Simulation summary

1. α-CrF4 (space group P42/mnm): r2SCAN+U+rVV10 average volume per atom 12 A^3/atom; vs lab value: CrF4 (C2/c): volume 12.42 Å³/atom (diffraction)
2. NpNa2GeO6 (space group No. 84): r2SCAN+U average volume per atom 14 A^3/atom
3. CoNi5S8 (space group No. 216): r2SCAN average volume per atom 15 A^3/atom
4. SnAuBa (space group No. 44): r2SCAN average volume per atom 29 A^3/atom
5. OsCuBaO6 (space group No. 5): r2SCAN average volume per atom 15 A^3/atom
6. ordered ZrAgGe0.5Si0.5As (space group No. 115): r2SCAN average volume per atom 18 A^3/atom
7. KPbPu2Cl8 (space group Pmmm): r2SCAN+rVV10 average volume per atom 27 A^3/atom
8. PbKSCl (space group No. 160): r2SCAN+rVV10 average volume per atom 29 A^3/atom